Simulation summary

ordered Rb0.5Li0.5H (P4/mmm)
functional: PET-OMAD-S (machine-learned potential)
elastic constant C44: 10.28 GPa
Poisson's ratio (Hill average): 0.209
longitudinal speed of sound in a polycrystal: 3.987 km/s
transverse speed of sound in a polycrystal: 2.419 km/s
elastic Debye temperature: 298.7 K

Zr3HfO8 (P4/mmm)
functional: r2SCAN+SOC
hole mass (harmonic mean over directions): 0.719 m_e

ZrS2, sheet, on the lattice of PtS2
functional: HSEsol
ionization potential: 6.8 eV

ordered MoSe1.25S0.75 (Cm), uniaxially strained by +0.5% along [010]
functional: r2SCAN+D3(BJ)
computed smallest direct gap: 1.570 eV

ordered Hf1.5Zr0.5N (Amm2), uniaxially strained by +1.2% along [001]
functional: GGA-PBEsol
density of states within about 0.2 eV of the Fermi level: 0.438 states/eV per atom
energy relative to the unstrained cell: 2.116 meV/atom
uniaxial stress, positive in tension: 3.778 GPa

As2 Li2 Ni1 (Cmcm)
functional: LDA
volume: 16 Å³/atom

β-Si3N4 (P63/m), at 8 GPa
functional: GGA-PBE
lattice constant a: 7.576 Å
lattice constant c: 2.896 Å
density: 3.236 g/cm³
mean distance to the nearest neighbour: 1.727 Å
shortest distance from N to its first shell of neighbours: 1.724 Å
longest distance from N to its first shell of neighbours: 1.730 Å
measured: Si3N4 (P63/m) at ambient pressure: density 3.2 g/cm³ (ceramic, hot-pressed, >95% Si3N4); Si3N4 (β, P63/m) at ambient pressure: a = 7.604 Å (X-ray diffraction)

As (Pm-3m)
functional: SCAN
volume: 20 Å³/atom
measured: As (R-3m): volume 21.33 Å³/atom (78 K, diffraction)

Cl1 I2 P1 Sb2 (Pmc21)
functional: LDA
electron effective mass: 0.41 m_e

K1 Li1 Te1 (P4/nmm), +3% biaxial strain in (001), no Poisson relaxation
functional: rev-vdW-DF2
electron effective mass: 0.21 m_e

Al1 La3 (Pm-3m)
functional: LDA
elastic constant C44: 28.24 GPa
Poisson's ratio (Hill average): 0.287
longitudinal speed of sound in a polycrystal: 3.451 km/s
transverse speed of sound in a polycrystal: 1.885 km/s
elastic Debye temperature: 203.0 K
measured: Debye temperature 160 K (single crystal, calorimetric, T^3 term of the low-temperature heat capacity in 5 T)

B3 Lu1 O6 (C2)
functional: MACE-MPA-0 (machine-learned potential)
shear modulus (Hill average): 23.60 GPa
Young's modulus (Hill average): 64.97 GPa